Crystal & Space group & System & Method & Remark & Result & observed \\
\hline
Al2InLuAs4 & P4/mmm, tetragonal & same cell size and shape as ScInAl2As4 & PBEsol & - & calculated E_gap 0.00 eV & - \\
PtAl & R-3m, rhombohedral & - & MACE-MPA-0 (machine-learned potential) & - & volume 15.0 Å^3/atom & - \\
SnSiGe2 & R3m, rhombohedral & +3% (0001) biaxial strain, out-of-plane dimension fixed & PBE & - & average distance from each atom to its closest neighbor 2.529 Å; smallest first-neighbour distance of germanium 2.435 Å; maximum first-shell Ge–neighbour separation r_max 2.715 Å & - \\
rhombohedral Sb2Se3 & R-3m & - & SevenNet-0+D3(BJ) (machine-learned potential) & without LO-TO splitting & highest-frequency Γ mode without LO–TO splitting 188 cm-1 & Sb2Se3 (orthorhombic Pbnm, Pnma): highest zone-centre phonon = 213.3 cm⁻¹ (single crystal, Raman spectroscopy) \\
CoCu7 & Pmmm, orthorhombic & - & PBE & - & total magnetic moment per atom 0.19 Bohr magnetons per atom & - \\
CuPt-ordered Ga2PAs & R3m, rhombohedral & - & HSE06@PBE & - & calculated E_gap 1.51 eV & Ga2PAs (alloy, F-43m): band gap = 2.0 eV (300 K) \\
CdHgAsCl & P3m1 & at 0.5 GPa & optB86b-vdW & - & calculated E_gap 0.00 eV & - \\
Al2B3N5 & Fmm2, orthorhombic & - & rev-vdW-DF2 & - & ΔHf -1.09 eV/atom & - \\
alpha-NaS & P-62m, hexagonal & +0.8% (0001) biaxial strain & PBE & - & unit cell dimension a 7.732 Å; cell parameter along the c axis 5.369 Å; mass per unit volume 1.973 g/cm³; average distance from each atom to its closest neighbor 2.531 Å; smallest first-neighbour distance of sodium 2.877 Å; maximum first-shell Na–neighbour separation r_max 2.969 Å & unstrained NaS (α, Na2O2 type, P-62m): a = 7.629, c = 5.394 Å (X-ray diffraction), density = 2.01 g/cm³ \\
SrGaSn & P63/mmc & - & PBEsol & - & unit cell dimension a 4.560 Å; cell parameter along the c axis 18.30 Å; mass per unit volume 5.565 g/cm³; average distance from each atom to its closest neighbor 2.919 Å & a = 4.552, c = 18.664 Å (diffraction) \\
FeHgBaAs2 & F222, orthorhombic & - & PBEsol & - & total magnetic moment per atom 0.00 Bohr magnetons per atom & - \\
MnNiZnSn & P4mm & - & rSCAN & - & average DOS within approximately ±0.2 eV of the Fermi level 0.456 states/eV per atom; Fermi velocity averaged over the Fermi surface 4.638 10⁵ m/s; spin polarisation in the vicinity of the Fermi level -30.27 %; largest on-site spin moment 3.697 μB & - \\
Sn5Bi3 & R3m & - & MACE-MPA-0 (machine-learned potential) & without LO-TO splitting & highest-frequency Γ mode without LO–TO splitting 96 cm-1 & - \\
CsCl-type AgF & - & +1% (001) biaxial strain & PBEsol & doubtful & average DOS within approximately ±0.2 eV of the Fermi level 0.147 states/eV per atom & - \\
ScBiAu2O4 & P-3m1, trigonal & - & PBEsol & - & volume 15.6 Å^3/atom & - \\
Bi2Cd & I4122, tetragonal & - & PET-MAD-S 1.6 (machine-learned potential) & without LO-TO splitting & highest-frequency Γ mode without LO–TO splitting 118 cm-1 & - \\
CrMo7N8 & Pmm2, orthorhombic & +2.4% (001) biaxial strain & PBEsol & - & maximum first-shell Mo–neighbour separation r_max 2.248 Å; relative change in the (001) interplanar spacing -1.566 % & - \\
spinel Ni2CoS4 & - & +2.4% (001) biaxial strain & PET-OMAD-S (machine-learned potential) & - & volume 14.5 Å^3/atom & - \\
Ba2MnCdO4 & P4/mmm & -2.4% biaxial strain in the (001) plane & PBEsol & - & unit cell dimension a 3.760 Å; cell parameter along the c axis 9.372 Å; mass per unit volume 6.342 g/cm³; average distance from each atom to its closest neighbor 2.199 Å; smallest first-neighbour distance of oxygen 1.880 Å; maximum first-shell O–neighbour separation r_max 1.952 Å & - \\
ScH2F & P4/mmm & - & PET-MAD-S 1.6 (machine-learned potential) & - & G_VRH 27.29 GPa; E_Hill 70.66 GPa; C11 115.8 GPa; C12 3.97 GPa; C13 7.42 GPa; C33 297.3 GPa & - \\
α-quartz GeO2 & P3221 & - & rigid-ion Morse (force field) & - & energy relative to the P3121 phase 0.00 meV atom⁻¹ & - \\
Au2S & Pn-3m, cubic & at p = 1.5 GPa & AM05 & - & lowest zone-centre optic mode frequency (negative when imaginary) 19.36 cm-1 & - \\
MgZnGa4O8 & F-43m & - & MACE-MPA-0 (machine-learned potential) & - & polycrystalline longitudinal elastic wave velocity vl 6.896 km s⁻¹; aggregate shear-wave velocity VS 3.637 km s⁻¹; θD from elastic constants 548.1 K & - \\
HfNI & - & freestanding sheet, in-plane strain: -2%, biaxial & HSEsol & - & ionization potential 5.28 eV & - \\